- TaAl2 in Cmmm, orthorhombic: PBEsol mean atomic volume 15.9 Å³/atom
- LaAu in Cmcm, at 2 GPa: r2SCAN (remark: without LO-TO splitting) highest Γ-point phonon frequency 127 cm^-1
- orthorhombic Ca2Ge, biaxially strained by -1.5% in the (001) plane, cell otherwise fixed: PBEsol theoretical direct band gap 0.173 eV
- GaAl2B3N6 in P3m1, trigonal: HSE03 theoretical direct band gap 4.915 eV
- TaSbI in P3m1, trigonal: LDA average DOS within approximately ±0.2 eV of the Fermi level 0.702 states/eV per atom, ⟨vF⟩ 4.252 10⁵ m/s
- Sr6CGeO2 in Imm2, orthorhombic: PBEsol me* 0.23 m0
- alpha-Sn: rVV10 mean atomic volume 37.5 Å³/atom; vs experimental value: volume = 34.19 Å³/atom (diffraction)
- TaCr3Si4 in R3, rhombohedral, under uniaxial strain of +2% in the [0001] direction: revPBE average DOS within approximately ±0.2 eV of the Fermi level 0.933 states/eV per atom, E_strained − E_unstrained 4.388 meV atom⁻¹, uniaxial tensile stress (negative in compression) 5.132 GPa